| formula | symmetry | case | functional | remark | result | expt. |
|---|---|---|---|---|---|---|
| rock-salt PbTe | Fm-3m | +3.6% [111] uniaxial strain, lateral dimensions fixed | DD-RSH-CAM | - | calculated bandgap 0.88 eV | unstrained PbTe (Fm-3m): band gap = 0.3 eV (298 K) |
| NaSrN | Cmcm | - | PBEsol | - | frequency of the lowest Γ-point optical mode (negative values denote imaginary frequencies) -109.0 cm-1 | - |
| ω-Ta | - | - | PBEsol | - | mean density of states in a window of roughly ±0.2 eV centred on EF 1.025 states/eV per atom; average band velocity magnitude at EF 4.671 10⁵ m/s | - |
| W4C3 | Cmmm | - | vdW-DF-cx | - | mean density of states in a window of roughly ±0.2 eV centred on EF 0.362 states/eV per atom | - |
| Ga3CuAs2Te2 | P-4m2 | (110)-plane biaxial strain: +1% | GAM | - | E_strain 1.075 meV per atom; average in-plane stress (σxx + σyy)/2 (tensile > 0) 0.707 GPa | - |
| CdCuAgGeSe2S2 | C2 | - | r2SCAN | - | formation energy per atom -0.44 eV atom⁻¹ | - |
| Ni7Li | Fm-3m | - | r2SCAN | - | magnetic moment per atom 0.54 μB/atom | - |
| Sc2TiO | Cmmm | - | PBEsol | without LO-TO splitting | ω_max(Γ) 529 cm-1 | - |
| AuNbB | P-62m | - | HISS | - | calculated bandgap 0.00 eV | - |
| LiH | R3m | (0001)-plane biaxial strain: -4.5% | r2SCAN | - | relative change in the (0001) interplanar spacing -0.850 % | - |
| Al6P5As | Pmm2 | on the lattice of Ga6P5As | LDA | - | calculated bandgap 1.13 eV | - |
| LaGeAl | P-6m2 | - | vdW-DF3-opt1 | - | cell volume per atom 23.0 Å^3/atom | LaGeAl (I41md): volume = 23.23 Å³/atom (diffraction) |
| MnCa2O3 | P-3m1 | - | LDA | - | magnetic moment per atom 0.83 μB/atom | - |
| Ir2Ag3 | R-3m | - | HSE12s | - | mean density of states in a window of roughly ±0.2 eV centred on EF 0.609 states/eV per atom; modulus of rigidity (Hill average) 64.71 GPa; isotropic Young's modulus in the Voigt–Reuss–Hill (VRH) scheme 173.7 GPa; elastic constant C11 347.7 GPa; elastic constant C12 158.0 GPa; elastic constant C13 100.3 GPa | - |
| ordered WSe1.5Te0.5 | P3m1 | (0001)-plane biaxial strain: -3% | rVV10 | - | calculated bandgap 0.86 eV | - |
| MnIrTe4 | P2/m | - | N12 | - | calculated bandgap 0.00 eV | - |
| ordered CdSe0.5S0.5 | P3m1 | - | PET-MAD-S 1.6 (machine-learned potential) | - | maximum phonon frequency at Γ (simulation cell) 271.0 cm-1 | - |
| GaBrI2 | C2/m | at 3 gigapascals | r2SCAN+D3(BJ) | - | frequency of the lowest Γ-point optical mode (negative values denote imaginary frequencies) 33.51 cm-1 | - |
| SiGe | P-6m2 | +1% biaxial strain in the (0001) plane | MACE-MPA-0 (machine-learned potential) | - | cell volume per atom 22.2 Å^3/atom | - |
| ZnAl2SeS3 | Cm | - | LDA | - | calculated bandgap 2.38 eV | - |
| W2BiAgO8 | P-1 | - | r2SCAN | - | cell volume per atom 13.6 Å^3/atom | - |
| ordered Hg0.75Zn0.25S | Amm2 | at 2 gigapascals | HISS | - | calculated smallest direct gap 1.397 eV | - |
| NbTi2GeSi5 | C2 | - | PBEsol | - | cell volume per atom 14.3 Å^3/atom | - |
| Al2NiCo2Mo | I4mm | - | SevenNet-l3i5 (machine-learned potential) | - | incompressibility 199 GPa | - |